Calculated properties

compound & symmetry & case & theory & remark & result & experiment \\
\hline
Ta2NbRu3 & P4/mmm & - & GGA-PBE & - & a-axis length 3.074 Å; lattice constant c 10.22 Å; ρ 13.03 g/cc; average nearest-neighbor distance ⟨dNN⟩ 2.711 Å; min. Nb–1NN distance 2.877 Å; longest Nb–X distance (X = first-shell neighbor) 3.416 Å & - \\
wurtzite AlP & P63mc & at 2 GPa & GGA-PBEsol & - & a-axis length 3.833 Å; lattice constant c 6.294 Å; ρ 2.403 g/cc; average nearest-neighbor distance ⟨dNN⟩ 2.349 Å; min. Al–1NN distance 2.349 Å; longest Al–X distance (X = first-shell neighbor) 2.359 Å & AlP (F-43m) at ambient pressure: density = 2.424 g/cm³ \\
perovskite lutetium chromite & - & biaxially strained by +3% in the (001) plane & GGA-PBEsol & not the ground state & a-axis length 5.659 Å; b 7.649 Å; lattice constant c 4.979 Å; ρ 8.475 g/cc; average nearest-neighbor distance ⟨dNN⟩ 2.025 Å; min. Lu–1NN distance 2.175 Å & LuCrO3 (orthorhombic perovskite (GdFeO3 type), Pnma): a = 5.502, b = 7.481, c = 5.179 Å (295 K, Pnma setting, neutron powder diffraction, on the paper's own axes) \\
Ti3TaNb4Ru8 & P4mm & at 8 GPa & r²SCAN & - & a-axis length 3.029 Å; lattice constant c 25.83 Å; ρ 10.54 g/cc; average nearest-neighbor distance ⟨dNN⟩ 2.650 Å; min. Ru–1NN distance 2.589 Å; longest Ru–X distance (X = first-shell neighbor) 3.344 Å & - \\
V3AsP & P4/m & - & GGA-PBE & - & a-axis length 9.219 Å; lattice constant c 3.260 Å & - \\
BaSrNiWO6 & F-43m & - & r²SCAN & - & a-axis length 7.989 Å; ρ 7.339 g/cc; average nearest-neighbor distance ⟨dNN⟩ 2.122 Å; min. Sr–1NN distance 2.826 Å; longest Sr–X distance (X = first-shell neighbor) 2.826 Å & - \\
Pt2Pd3Ge2Si3 & P3m1 & 10 GPa & r²SCAN & - & a-axis length 3.573 Å; lattice constant c 14.24 Å; ρ 9.903 g/cc; average nearest-neighbor distance ⟨dNN⟩ 2.417 Å; min. Si–1NN distance 2.295 Å; longest Si–X distance (X = first-shell neighbor) 2.822 Å & - \\
Bi2Br3I3 & - & sheet, +4.8% uniaxial strain in its plane, at right angles to a shortest lattice vector & GGA-PBE & - & a-axis length 7.459 Å; b 13.82 Å; average nearest-neighbor distance ⟨dNN⟩ 2.974 Å; thickness excluding van der Waals radii 3.723 Å; min. Br–1NN distance 2.893 Å; longest Br–X distance (X = first-shell neighbor) 2.952 Å & - \\
rutile-type zirconia & - & - & GGA-PBE & - & a-axis length 4.903 Å; lattice constant c 3.266 Å; ρ 5.212 g/cc; average nearest-neighbor distance ⟨dNN⟩ 2.117 Å & ZrO2 (phase not stated): density = 5.827 g/cm³ \\
In6GaAlN8 & Pm & at 12 GPa & GGA-PBE & - & a-axis length 5.861 Å; b 3.384 Å; lattice constant c 11.09 Å; ρ 6.777 g/cc; average nearest-neighbor distance ⟨dNN⟩ 2.029 Å; min. Ga–1NN distance 1.902 Å & - \\
AlB2-type titanium diboride & - & 16 GPa & GGA-PBEsol & - & a-axis length 2.970 Å; lattice constant c 3.113 Å; ρ 4.851 g/cc; average nearest-neighbor distance ⟨dNN⟩ 1.915 Å; min. B–1NN distance 1.715 Å; longest B–X distance (X = first-shell neighbor) 1.715 Å & TiB2 (P6/mmm) at ambient pressure: density = 4.5 g/cm³ (pore-free); TiB2 (hexagonal, P6/mmm) at ambient pressure: a = 3.03, c = 3.229 Å \\
OsIrSe4 & P2/m & 2 GPa & rVV10 & - & a-axis length 5.210 Å; b 3.669 Å; lattice constant c 6.454 Å; ρ 9.398 g/cc; average nearest-neighbor distance ⟨dNN⟩ 2.523 Å; min. Os–1NN distance 2.517 Å & - \\
SnGe7 & R3 & +3.6% biaxial strain in the (0001) plane & GGA-PBE & - & a-axis length 10.65 Å; lattice constant c 5.894 Å; ρ 5.400 g/cc; average nearest-neighbor distance ⟨dNN⟩ 2.559 Å; min. Ge–1NN distance 2.506 Å; longest Ge–X distance (X = first-shell neighbor) 2.816 Å & - \\
Hf2TaNb2C5 & C2/m & - & r²SCAN & - & a-axis length 10.64 Å; b 3.202 Å; lattice constant c 7.858 Å; ρ 11.17 g/cc; average nearest-neighbor distance ⟨dNN⟩ 2.252 Å; angle β between the conventional lattice vectors a and c 119.5 deg & - \\
NbWO4 & Cmmm & - & GGA-PBE & - & a-axis length 7.021 Å; b 7.085 Å; lattice constant c 2.794 Å; ρ 8.143 g/cc; average nearest-neighbor distance ⟨dNN⟩ 2.006 Å; min. W–1NN distance 1.969 Å & - \\
iron palladium & Pm-3m & - & r²SCAN & not the ground state & a-axis length 3.040 Å; ρ 9.593 g/cc; average nearest-neighbor distance ⟨dNN⟩ 2.633 Å & - \\
Nb2Zr3O10 & R-3m & 2 GPa & GGA-PBEsol & - & a-axis length 3.549 Å; lattice constant c 43.17 Å; ρ 6.553 g/cc; average nearest-neighbor distance ⟨dNN⟩ 2.148 Å; average distance from the Nb site to its 8 nearest neighbors 2.143 Å & - \\
ordered Mg0.75Cd0.25F2 & Cmmm & uniaxially strained by +3% along [100] & GGA-PBEsol & - & a-axis length 6.897 Å; b 6.784 Å; lattice constant c 6.284 Å; ρ 3.810 g/cc; average nearest-neighbor distance ⟨dNN⟩ 2.031 Å; min. Mg–1NN distance 2.009 Å & - \\
Pt8GeSi7 & Pm & -3% biaxial strain in the (100) plane & GGA-PBEsol & - & a-axis length 5.809 Å; b 7.022 Å; lattice constant c 5.756 Å; ρ 12.94 g/cc; average nearest-neighbor distance ⟨dNN⟩ 2.414 Å; min. Pt–1NN distance 2.400 Å & - \\
ordered WSe0.25Te1.75 & P3m1 & - & rev-vdW-DF2 & - & a-axis length 3.506 Å; lattice constant c 27.98 Å; ρ 9.523 g/cc; average nearest-neighbor distance ⟨dNN⟩ 2.707 Å; min. Te–1NN distance 2.731 Å; longest Te–X distance (X = first-shell neighbor) 2.739 Å & - \\
lead iron tantalate & P4/mmm & biaxially strained by +2.4% in the (001) plane & GGA-PBEsol & not the ground state & a-axis length 4.038 Å; lattice constant c 7.796 Å; ρ 9.762 g/cc; average nearest-neighbor distance ⟨dNN⟩ 2.112 Å; min. Pb–1NN distance 2.630 Å; longest Pb–X distance (X = first-shell neighbor) 2.996 Å & - \\
BaSnO2S & P4/mmm & - & GGA-PBEsol & - & a-axis length 4.233 Å; lattice constant c 4.974 Å; ρ 5.965 g/cc; average nearest-neighbor distance ⟨dNN⟩ 2.366 Å & - \\
MoGeC2 & P3m1 & uniaxially strained by +1.5% along [0001] & GGA-PBEsol & - & a-axis length 3.174 Å; lattice constant c 11.31 Å; ρ 6.482 g/cc; average nearest-neighbor distance ⟨dNN⟩ 1.984 Å; min. Mo–1NN distance 1.991 Å; longest Mo–X distance (X = first-shell neighbor) 2.091 Å & - \\
Nb5Fe4Si4 & I4/m & - & GGA-PBE & - & a-axis length 10.10 Å; lattice constant c 3.572 Å & - \\
Ge3Sb2Se3Te3 & C2/m & biaxially strained by +0.8% in the (001) plane & GGA-PBEsol & - & a-axis length 13.15 Å; b 5.785 Å; lattice constant c 8.161 Å; ρ 6.151 g/cc; average nearest-neighbor distance ⟨dNN⟩ 2.795 Å; min. Te–1NN distance 2.879 Å & - \\
Nb2AsP & Cc & - & r²SCAN & - & a-axis length 9.610 Å; b 9.610 Å; lattice constant c 6.276 Å; ρ 7.235 g/cc; average nearest-neighbor distance ⟨dNN⟩ 2.557 Å; angle β between the conventional lattice vectors a and c 112.5 deg & - \\
ordered Ga0.5Al0.5N & R3m & - & GGA-PBEsol & - & a-axis length 3.138 Å; lattice constant c 15.37 Å; ρ 4.741 g/cc; average nearest-neighbor distance ⟨dNN⟩ 1.905 Å; min. N–1NN distance 1.889 Å; longest N–X distance (X = first-shell neighbor) 1.957 Å & - \\
RbK2GdS3 & P2_13 & - & PBE+U & - & a-axis length 9.450 Å & - \\
β-Sn3N4 & P63/m & -1% biaxial strain in the (0001) plane & r²SCAN & - & a-axis length 8.768 Å; lattice constant c 3.459 Å; ρ 5.943 g/cc; average nearest-neighbor distance ⟨dNN⟩ 2.024 Å; min. N–1NN distance 2.017 Å; longest N–X distance (X = first-shell neighbor) 2.052 Å & unstrained Sn3N4 (γ, spinel, Fd-3m): density = 7.42 g/cm³ \\
CSiO4 & I4_1md & - & r²SCAN & - & a-axis length 5.486 Å; lattice constant c 7.544 Å; ρ 3.046 g/cc; average nearest-neighbor distance ⟨dNN⟩ 1.411 Å; min. C–1NN distance 1.160 Å; longest C–X distance (X = first-shell neighbor) 1.160 Å & - \\
copper gallium diselenide & P4/mmm & - & GGA-PBEsol & - & a-axis length 3.714 Å; lattice constant c 5.185 Å; ρ 6.762 g/cc; average nearest-neighbor distance ⟨dNN⟩ 2.592 Å & CuGaSe2 (chalcopyrite, I-42d): density = 5.56 g/cm³ \\
WHfO4 & Cmmm & -2.4% biaxial strain in the (001) plane & GGA-PBE & - & a-axis length 6.660 Å; b 6.830 Å; lattice constant c 3.154 Å; ρ 9.869 g/cc; average nearest-neighbor distance ⟨dNN⟩ 2.028 Å; min. W–1NN distance 1.990 Å & - \\